{"formula": "WSb2O6", "sg": "No. 7", "xc": "HSE06 hybrid DFT", "calculated smallest direct band-gap energy Eg,dir [eV]": 2.79, "experimental value": "WSb2O6 (P-1): band gap 2.38 eV (nanostructure, UV-vis absorption edge of a suspension)"}
{"formula": "rock-salt rubidium iodide", "sg": "No. 225", "xc": "HSE06 hybrid DFT", "calculated smallest direct band-gap energy Eg,dir [eV]": 4.84, "experimental value": "band gap 6.1 eV (rocksalt)"}
{"formula": "Ba2LaBiO6", "sg": "No. 225", "xc": "r2SCAN meta-GGA", "calculated smallest direct band-gap energy Eg,dir [eV]": 3.04, "experimental value": "Ba2LaBiO6 (monoclinic double perovskite, C2/m): optical gap 1.77 eV (powder, diffuse reflectance)"}
{"formula": "Mo2SeI2", "sg": "No. 1", "case": "spin polarisation off", "xc": "r2SCAN meta-GGA", "calculated smallest direct band-gap energy Eg,dir [eV]": 1.37}